At the SevenNet-0+D3(BJ) (machine-learned potential) level, C6H6N2OS2 [P21] (at 1 GPa) (remark: doubtful: it relaxed to a cell whose proportions differ from the given one's by over 8%; without LO-TO splitting) shows a highest zone-center phonon frequency of 3332 cm⁻¹.

At the r2SCAN level, Pt4NiAg [P4/mmm] (no spin) shows a density of states within about 0.4 eV of the Fermi level of 1.155 states/eV per atom and an energy relative to the ferromagnetic start of 208.3 meV per Ni atom.

At the rev-vdW-DF2 level, hexagonal Ga4TeSe3 [P63mc] (+1.5% uniaxial strain along [1-100]) shows a mean transverse strain of -0.346 %.

At the PBEsol level, Ir2NiSn [P4/mmm] (on the lattice of Co2NiSn) shows a density of states within about 0.2 eV of the Fermi level of 0.700 states/eV per atom, a mean Fermi velocity of 3.781 10⁵ m/s and a largest spin moment on one atom of 0.000 μB.

At the PBEsol level, orthorhombic TlAuSe [Cmcm] shows a hole mass (harmonic mean over directions) of 0.587 m_e.

At the PET-OMat-S (machine-learned potential) level, hexagonal Hf6P2As [P-62m] shows a shear modulus (Hill average) of 65.32 GPa, a Young's modulus (Hill average) of 170.3 GPa, an elastic constant C11 of 221.1 GPa, an elastic constant C12 of 100.6 GPa, an elastic constant C13 of 112.3 GPa and an elastic constant C33 of 208.9 GPa.

According to GFN1-xTB (tight binding), orthorhombic Ga2AlAs3 [Cmc21] has a volume of 23.2 Å³ per atom.

At the r2SCAN level, cubic SrIn3 [Pm-3m] shows a calculated band gap of 0.00 eV.

According to r2SCAN, monoclinic V2Nb7 [C2/m] (at 2 GPa) has a lattice constant a of 13.41 Å, a lattice constant b of 4.531 Å, a lattice constant c of 5.350 Å, a density of 8.246 g/cm³, a mean distance to the nearest neighbour of 2.751 Å and a mean distance from the V site to its 8 nearest neighbours of 2.781 Å.

According to r2SCAN, tetragonal BaCaO2 [P4/mmm] has a shear modulus (Hill average) of 48.93 GPa, a Young's modulus (Hill average) of 124.0 GPa, an elastic constant C11 of 150.8 GPa, an elastic constant C12 of 60.77 GPa and an elastic constant C13 of 52.68 GPa.

At the PET-OMAD-S (machine-learned potential) level, trigonal Ta2NbSiC4 [P3m1] shows a bulk modulus of 210 GPa.

According to rev-vdW-DF2, tellurite (tellurium dioxide) has a volume of 15.2 Å³ per atom. Experimentally, TeO2 (Pbca) has a volume of 15.36 Å³/atom (diffraction).